First-principles data

* trigonal CsK5Sb2 (space group No. 156): PET-OMAD-S (machine-learned potential) min. optical phonon freq. at Γ (imag. as negative) 34.75 cm^-1
* tetragonal CoH5Sr2 (space group No. 107): MACE-MPA-0 (machine-learned potential) ΔE_f -0.53 eV/atom
* Mn2Fe5Pd (space group P4mm): PBEsol+DMFT calculated energy band gap 0.00 eV
* trigonal IKNiO6 (space group No. 149), uniaxially strained by +1.2% along [0001]: PBEsol (remark: doubtful) electron effective mass 3.63 m₀
* NbPd3Zn2 (space group P4/mmm): PET-OMat-S (machine-learned potential) elastic constant C44 86.04 GPa, VRH Poisson's ratio 0.319, polycrystalline P-wave velocity 4.908 km s⁻¹, shear sound speed (polycrystalline) 2.532 km s⁻¹, Debye temperature from elastic wave velocities 341.2 K
* LaNd2SnO (space group P4/mmm), +2% biaxial strain in the (001) plane, other dimensions held: HSE06 (remark: doubtful: the run may have ended in a false, metastable or unconverged electronic or spin state) DOS within ~0.2 eV of E_F 0.793 states/eV per atom, spin polarisation near the Fermi level 45.81 %, maximum atom-resolved spin moment 3.197 μB, strain energy 56.46 meV atom⁻¹
* monoclinic Au3BiTe4 (space group No. 12): HSE06 calculated energy band gap 0.00 eV
* tetragonal Se4SnTi (space group No. 112), at a pressure of 3 GPa: HSE06 (remark: doubtful) calculated lowest direct band-gap energy E_dir 0.962 eV
* orthorhombic AgAlS2 (silver aluminum disulfide) (space group No. 39): PBEsol+D3(BJ) calculated energy band gap 0.71 eV; vs observed: AgAlS2 (I-42d): band gap = 3.13 eV (single crystal, room-temperature gap)
* monoclinic In5Sn2 (space group No. 12): r2SCAN min. Sn–1NN distance 3.220 Å, longest center-to-vertex distance in the Sn coordination polyhedron 3.450 Å
* monoclinic BiInS (space group No. 12): r2SCAN+D3(BJ) unit cell dimension a 12.47 Å, lattice parameter b 4.082 Å, c 7.848 Å, mass density 6.543 g/cc, mean NN distance 2.663 Å, angle β between the conventional lattice vectors a and c 115.2 deg
* hexagonal Al2Cr (space group No. 191): OFR2 (remark: doubtful) average Fermi velocity 2.343 10⁵ m/s
* rhombohedral CrN5Zr4 (space group No. 166), +3.6% strain along [0001], no Poisson relaxation: PBEsol+DMFT largest lasting magnetic moment of any d shell in the paramagnetic regime 2.292 μB, maximum instantaneous local moment of a d shell 2.678 μB
* rhombohedral AgF6Ru (space group No. 148): HLE17 (remark: doubtful) m_h* (harmonic average over directions) 2.587 m₀
* monoclinic AlGaN4Sc2 (space group No. 6): PBEsol min. N–1NN distance 1.878 Å, longest center-to-vertex distance in the N coordination polyhedron 2.150 Å
* monoclinic N5RuZr5 (space group No. 12): PBEsol V/N 12.5 Å³/atom
* rhombohedral Ni2PdPt (space group No. 166), non-spin-polarized: r2SCAN DOS within ~0.4 eV of E_F 1.861 states/eV per atom, relative energy E_rel (FM-initialized state taken as zero) 151.8 meV per Ni atom
* orthorhombic B4CrLu (space group No. 65): PET-OMat-S (machine-learned potential) min. optical phonon freq. at Γ (imag. as negative) 140.0 cm^-1
* cubic AsBiLa2 (space group No. 227): PET-OMAD-S (machine-learned potential) Hill-averaged shear modulus G_H 16.20 GPa, Young's modulus E in the Hill approximation 43.85 GPa, maximum zone-centre vibrational frequency of the computational cell 137.9 cm^-1, total energy with respect to the R-3m-ordered phase 1.088 meV atom⁻¹, VRH Poisson's ratio 0.353
* AuAgPd2In2 (space group P3m1), +2% biaxial strain in the (0001) plane: PET-OMat-S (machine-learned potential) strain energy 8.171 meV atom⁻¹, direction-averaged in-plane stress σ_ip (positive for tension) 3.542 GPa
* LiYO2 (space group P4/nmm), on the lattice of LiBiO2: DD-RSH-CAM calculated energy band gap 4.71 eV
* orthorhombic NO2ScZr (space group No. 74): SCAN calculated lowest direct band-gap energy E_dir 0.634 eV
* tetragonal Co2GePd2Si (space group No. 99): r2SCAN (remark: doubtful) V/N 14.0 Å³/atom
* CaAu2GeS2Se2 (space group C2), -2.4% biaxial strain in the (100) plane: rev-vdW-DF2 calculated lowest direct band-gap energy E_dir 1.244 eV